| crystal | space group | case | theory | result | experiment |
|---|---|---|---|---|---|
| VW2N3 | Amm2, No. 38 | - | r2SCAN | cell length a 2.797 angstrom; lattice parameter b 2.833 angstrom; c lattice constant 14.63 angstrom | - |
| Cs3As2I9 | P-3m1 | - | PET-OMat-S (machine-learned potential) | elastic stiffness coefficient c44 2.40 GPa; highest Γ-point phonon frequency of the simulation cell 174.8 cm^-1; Hill-averaged Poisson ratio 0.263; polycrystalline P-wave velocity 1.572 km s⁻¹; polycrystalline transverse sound velocity 0.892 km s⁻¹; Debye temperature from elastic constants 82.30 K | - |
| Cs3OCl | Pnma | - | PBE | mean atomic volume 37 A^3/atom | volume = 34.30 Å³/atom (diffraction) |
| β-Ga2O3 | C2/m | (110) surface, 6.0 Å film | PBE | specific surface energy 1.0 J/m2 | - |
| Ta2WMo2C5 | P3m1, No. 156 | Fe(W) defect, sublattice concentration 1/4 | PBEsol | substitution energy E_sub 1.5 eV | - |
| HfNb3N4 | Imm2, No. 44 | (100) facet, film 4.5 angstroms in thickness | PBE | workfunction 3.9 eV | - |
| Ru2Cu3Al5 | C2/m, No. 12 | (110) facet, film 4.0 angstroms in thickness | BLYP | workfunction 3.9 eV | - |
| HfZr4N5 | C2/m | O substituting for N (site 1 of 3), 1 in 15 | PBEsol | substitution energy E_sub -1.4 eV | - |